Computed values

According to LAK, cubic PbAg₃ [Pm-3m, #221] has a mean atomic volume of 23 A^3/atom.
At the LDA (VWN) level, tetragonal Al₃W₂ [I4/mmm, #139] shows a density of states within about 0.2 eV of the Fermi energy of 0.499 states/eV per atom.
At the GW (G₀W₀@PBE) level, cubic PbRb₂Cl₆ [Fm-3m, #225] shows a calculated smallest direct gap of 2.870 eV.
At the r2SCAN level, cubic InPt₂Sc [Fm-3m, #225] shows a mean atomic volume of 18 A^3/atom.
In the lab, unstrained Lu (P63/mmc) shows a volume of 29.69 Å³/atom (diffraction). At the PBEsol level, hcp Lu (uniaxially strained by +1% along [0001]) shows a mean atomic volume of 28 A^3/atom.
At the LDA level, cubic AuMgSb [F-43m, #216] shows a mean atomic volume of 22 A^3/atom.
At the r²SCANh level, tetragonal LiKTe [P4/nmm, #129] (pressure: 4 GPa) shows a calculated band gap of 4.0 eV.
At the PBEsol level, hexagonal ordered Nb₀.₇₅Ta₀.₂₅N [P-6m2, #187] (remark: without LO-TO splitting) shows a maximum zone-center phonon frequency (no LO-TO splitting) of 668 cm⁻¹.
In the lab, SiC (P63mc) shows a band gap of 3.3 eV (2H, 298 K, indirect, approximate). At the GW (G₀W₀@PBE) level, 2H-SiC [P6₃mc, #186] shows a calculated band gap of 3.1 eV.
At the PBEsol level, rhombohedral InBP₂ [R-3m, #166] shows an incompressibility of 82 GPa.
According to PBEsol, rhombohedral LuKS₂ [R-3m, #166] has a harmonic mean of the directional hole effective masses of 0.475 m0, a polycrystalline shear modulus in the Voigt-Reuss-Hill approximation of 32.33 GPa, a Young's modulus (Voigt–Reuss–Hill average) of 79.53 GPa, a stiffness matrix element C11 of 101.0 GPa and a stiffness matrix element C12 of 25.31 GPa.
At the r2SCAN level, rhombohedral CuAl [R-3m, #166] shows a density of states within about 0.2 eV of the Fermi energy of 0.295 states/eV per atom, a Fermi velocity averaged over the Fermi surface of 9.537 10⁵ m/s, a polarization-averaged intraband plasma energy of 8.174 eV, an ωp (basal plane) of 8.550 eV, a c-axis unscreened plasma energy of 7.364 eV and a direction-averaged ρλ of 7.971 10⁻¹⁶ Ω m².